DFT results

[GGA-PBE] RhCu [P-6m2], (11-20) surface, 8.0 Å film (remark: doubtful): net moment = 0.0 μB/atom
[r²SCAN] Hf2Zr2TiN5 [C2/m], neutral nitrogen vacancy (next to 2 Hf, 1 Ti and 3 Zr), 30-atom cell: mean outward shift of the defect site's first shell of neighbours = 0.049 Å, largest shift of a host atom = 0.080 Å
[r2SCAN+D3(BJ)] TaMoS2Se2 [P-6m2], neutral Se vacancy, 24-atom cell: density of states within about 0.4 eV of the Fermi level = 0.408 states/eV per atom
[PW91] gold [Fm-3m], substitutional iron, 1 in 27: spin polarisation near the Fermi level = -30.77 %, net spin moment of the cell = 2.736 μB, largest spin moment on one atom = 2.845 μB
[GGA-PBE] rock-salt titanium mononitride [Fm-3m], (110) surface, 4.5 Å film: density of states within about 0.2 eV of the Fermi level = 0.558 states/eV per atom
[PET-OMAD-S (machine-learned potential)] SnGeCSi9 [Cm]: bulk modulus = 88 GPa
[GGA-PBE] CsLiBrCl [P4/nmm]: mean electron mass = 0.40 m_e
[GGA-PBEsol] In3GaAlSb5 [R3m], (11-20) surface, 6.8 Å film: ionization energy = 4.7 eV
[r2SCAN+D3(BJ)] Cs2MoTlF6 [Fm-3m], (110) surface, 10.1 Å film: net moment = 0.3 μB/atom
[r²SCAN] MgZnCd2O4 [Pm]: volume = 14 Å³/atom
[HSEsol] Mg2CdZnS4 [R3m], sulfur-site phosphorus (next to 1 Mg and 3 Zn), 1 in 16: calculated gap between filled and empty levels = 0.840 eV
[PBE0@PBE] pyrite-type zinc diselenide, (110) surface, 4.4 Å film: electron affinity = 3.6 eV
[PBEsol+D3(BJ)] MgZnBr4 [C2/m], isolated sheet, 2 layers: ionization energy = 7.1 eV
[GGA-PBEsol] Ta3CN2 [Amm2], (010) surface, 4.5 Å film: surface energy = 3.9 J/m2
[GGA-PBE] Ga2Al2P3As [Cm]: lattice constant a = 14.59 Å, lattice constant b = 3.924 Å, lattice constant c = 6.795 Å, density = 3.484 g/cm³, mean distance to the nearest neighbour = 2.395 Å, β of the conventional cell = 117.7 °
[WC] FePt2Ni [C2/m]: density of states within about 0.4 eV of the Fermi level = 0.893 states/eV per atom, spin polarisation near the Fermi level = -48.19 %, largest spin moment on one atom = 3.204 μB
[GGA-PBE] BaCaPb2Ti4O12 [Amm2]: volume = 14 Å³/atom
[r²SCAN] thallium pyrovanadate [P-3m1], (10-10) surface, 15.8 Å film: ionization energy = 5.9 eV
[LDA] Y2C electride [R-3m], (11-20) surface, 7.1 Å film: work function = 2.9 eV; vs lab value: Y2C (R-3m): work function 2.9 eV (polycrystal, photoelectron spectroscopy)
[GGA-PBEsol] V13Ni3 [P4/mmm]: lattice constant a = 5.784 Å, lattice constant c = 5.915 Å
[GGA-PBE] HfGeSi2O8 [Pmmm]: bulk modulus = 226 GPa
[GGA-PBEsol] Sc2Sb2SeTe5 [Cm], (010) surface, 8.0 Å film: surface energy = 0.6 J/m2
[r²SCAN] TaNbC2 [P-6m2], tantalum-site lead (site 1 of 2), 1 in 9: substitution energy = 6.4 eV
[PBE+D3(BJ)] CuC2N2S2 [P-1], isolated sheet, 1 layer (remark: not the ground state; doubtful: the run may have ended in a false, metastable or unconverged electronic or spin state): work function = 5.7 eV
[GGA-PBEsol] SnGeSi [P1]: lattice constant a = 4.149 Å, lattice constant b = 7.229 Å, lattice constant c = 10.97 Å
[GGA-PBEsol] HZO [P2_1], (100) surface, 10.1 Å film: surface energy = 1.9 J/m2
[GGA-PBEsol] Fe2PtNi3 [P4/mmm], (110) surface, 3.6 Å film: density of states within about 0.2 eV of the Fermi level = 1.132 states/eV per atom, spin polarisation near the Fermi level = -61.29 %, largest spin moment on one atom = 2.926 μB
[GGA-PBE] WGeSi, (110) film, about 9 Å thick, with Sn for the outermost Ge: work function = 4.4 eV
[RPBE] InCr2FeO4Cl4, isolated sheet (remark: not the ground state): net moment = 0.9 μB/atom
[GGA-PBEsol] MgZn2CdO4 [Pm]: mean distance from Zn to its 4 nearest neighbours = 2.000 Å, mean distance from Cd to its 4 nearest neighbours = 2.156 Å
[LDA] Zn5Se4Te [I-4m2] (remark: doubtful: it includes the strain energy of another functional's geometry): energy of formation = -0.5 eV/atom
[LDA] InGaAlSb3 [Imm2], (010) surface, 6.7 Å film (remark: doubtful: it includes the strain energy of another functional's geometry): surface energy = 0.7 J/m2